Simulation summary

Formula, Space group, System, Theory, Result, experiment
tetragonal Ba3 Nb2 O7, "I4/mmm, No. 139", -, HSE06, maximum local moment m_max 0.10 μB; magnetic polarization J 0.03 T, -
tetragonal YNi2B2C (yttrium nickel borocarbide), "I4/mmm, No. 139", "wavelength: 633, thickness: 10", PBEsol, ⟨σ_abs⟩/V over the 400–700 nm band for a small sphere in H₂O 17.2 μm² per μm³; ⟨σ_abs⟩/V over the 700–1350 nm band for a small sphere in H₂O 6.8 μm² per μm³; imaginary part of the interband dielectric function averaged over 800–2500 nm 22.0, -
monoclinic O7 Rb4 V2, "C2/m, No. 12", -, r²SCAN+U, incompressibility 34 GPa, -
tetragonal Ga1 K1 Te2, "I-42d, No. 122", -, HSE06+D3, calculated energy gap 2.15 eV, -
monoclinic Cu2 Pd5 Pt5, "C2/m, No. 12", -, r2SCAN, magnetic moment 0.00 μ_B/atom, -
trigonal Ca1 O6 Sn1 Te1, "P312, No. 149", -, "Meep, on r²SCAN with the gap of HSE06", flat-lens zone efficiency at λ = 633 nm 17.6 %, -
orthorhombic F3 Na1 Pd1, "Pnma, No. 62", -, HSE06, maximum local moment m_max 1.41 μB; magnetic polarization J 0.00 T; energy gain of the FM state over the most stable alternative spin configuration -109 meV per magnetic atom, -
Mn5Al, C2/m, -, r2SCAN, incompressibility 74 GPa, -
orthorhombic B2 Co1 Mo1, "Pnma, No. 62", "(210) surface, NSP calculation", PBEsol, work function 4.99 eV, -
CaCu5-type YFe5, P6/mmm, -, r2SCAN, heat of formation 0.01 eV per atom, -
monoclinic ordered Cd0.5Zn0.5Te0.75S0.25, "C2, No. 5", -, HSE06, calculated minimum direct energy gap 1.81 eV, -
tetragonal Ag2 Hg1 Se4 Si1, "I-42m, No. 121", -, r2SCAN, volume 25.8 Å3/atom, -
tetragonal In8 Sn1, "I4/mmm, No. 139", -, r2SCAN, incompressibility 43 GPa, -
monoclinic Mo4 Nb5 Ta2, "C2/m, No. 12", -, r2SCAN, incompressibility 213 GPa, -
orthorhombic Hf1 Ir1 Si1, "Pnma, No. 62", -, r²SCAN with the coupling to phonons, electronic specific heat coefficient γ calculated with r2SCAN 7.57 mJ/(mol K²), -
rhombohedral Mg3 Mn1 O4, "R-3m, No. 166", -, r²SCAN+U, magnetic moment 0.00 μ_B/atom, -
monoclinic Ru1 Sc5, "C2/m, No. 12", -, r2SCAN, magnetic moment 0.00 μ_B/atom, -
orthorhombic As4 Ni4 Sr3, "Immm, No. 71", -, r2SCAN, crystal density 6.21 g/cm³; decomposition energy ΔEd (compound minus competing phases) 42 meV per atom; cohesive energy 4.01 eV per atom; density of states at the Fermi energy 0.61 per eV per atom, -
alpha-molybdenum disilicide, "I4/mmm, No. 139", -, r²SCAN+rVV10, incompressibility 223 GPa, "bulk modulus 188.7 GPa (tetragonal, 298 K, about 95% dense, 5.966 g/cc)"
orthorhombic B2 Ho1 Ni5, "Immm, No. 71", -, r2SCAN, r2SCAN electron-phonon resistivity at room temperature in the lowest-resistivity direction 11.27 μΩ-cm, -
scheelite-type YVO4, I41/a, -, r2SCAN, "κ_lat along the a axis at room temperature from the phonon Boltzmann equation in r2SCAN 8.00 W m-1 K-1; b-axis κl at room temperature obtained by solving the BTE with the r²SCAN functional 8.00 W m-1 K-1; c-axis κ_lat at room temperature from first-principles Boltzmann transport (r²SCAN) 6.44 W m-1 K-1; MFP below which phonons contribute 50% of κ_lat at room temperature (r²SCAN, BTE) 24.9 nm; average lattice thermal conductivity κL at room temperature without isotope scattering (Boltzmann transport equation, r2SCAN) 7.49 W m-1 K-1; τ_4ph⁻¹/τ_tot⁻¹ for heat-carrying modes (r2SCAN-BTE, T = 300 K) 3.0 %", "YVO4 (I41/amd): thermal conductivity 8.9 W/(m K) (in the basal plane, 295 K, quasi-one-dimensional flash method), thermal conductivity 9.5 W/(m K) (single crystal, along c, undoped, approximate literature average)"
orthorhombic Dy1 Ga1 Ni2, "Pmma, No. 51", -, r2SCAN, "electrical resistivity of a square nanowire 8 nm wide at room temperature (r2SCAN, with any SOC correction) 23.0 μΩ-cm; Drude momentum relaxation time of electrons at room temperature in r2SCAN, with any spin-orbit coupling correction included 16.5 fs; Ziman resistivity ρe-ph at T = 77 K (r²SCAN plus SOC correction, if any) 2.70 μΩ-cm; intraband plasma energy at the r2SCAN level 4.33 eV; phonon-limited TCR at room temperature (r2SCAN, including any SOC correction) 0.357 % per K; ratio of worst-direction to best-direction resistivity in r2SCAN, after any SOC correction 1.65", -
orthorhombic Mn2 Pd5 Zn1, "Cmmm, No. 65", (221) surface, r2SCAN, γ_surf 1.52 J/m2, -
zinc-blende MgSe, F-43m, -, "r²SCAN, without spin-orbit coupling, averaged at 300 K, over all directions", direction-averaged hole mass 1.315 m_0, -
orthorhombic Ba1 Cu1 Te3 Y1, "Cmcm, No. 63", -, "HSE06 with spin-orbit coupling where it matters, at 300 K", "valence-band DOS effective mass md* from HSE06 0.37 m_0; m*_DOS,e (HSE06) 0.51 m_0", -
tetragonal Ca1 Cd1 O2, "P4/mmm, No. 123", -, r2SCAN, calculated minimum direct energy gap 1.84 eV, "Cd0.5Ca0.5O (alloy, Fm-3m): optical gap 2.83 eV"
orthorhombic Ag4 Ge4 Y3, "Immm, No. 71", -, "r²SCAN+rVV10, harmonic", "lowest Γ-point optical phonon frequency (r2SCAN, negative if imaginary) 27 1/cm; highest Γ-point phonon frequency without LO-TO splitting (r2SCAN) 222 1/cm; softest cell-doubling zone-boundary phonon in r2SCAN (imaginary frequencies given as negative) 16 1/cm; wavenumber of the largest imaginary mode at the r²SCAN level (written as negative, 0 if absent) 0 1/cm; r²SCAN maximum phonon frequency ω_max 232 1/cm; r2SCAN phonon frequency averaged over all modes 134 1/cm", -
AgGaTe2, I-42d, -, HSE06, calculated minimum direct energy gap 1.19 eV; calculated energy gap including spin-orbit interaction 0.97 eV; crystal density 5.82 g/cm³; decomposition energy ΔEd (compound minus competing phases) -61 meV per atom, "band gap 1.32 eV (chalcopyrite, 300 K), density 6.05 g/cm³ (chalcopyrite, X-ray)"
tetragonal As1 Zn1 Zr2, "P4/nmm, No. 129", -, "r²SCAN, from the Fermi surface", ⟨ωp⟩ 3.53 eV, -
NaIn5S8, R-3m, -, r²SCAN+rVV10, magnetic moment 0.00 μ_B/atom, -
tetragonal ordered BeGe0.5Si0.5P2, "I-4, No. 82", -, strained cells' stresses (r²SCAN), P-wave modulus M as provided to AMSET 191 GPa, -
orthorhombic Ir5 Ti6 V1, "Cmmm, No. 65", -, r2SCAN, heat of formation -0.86 eV per atom, -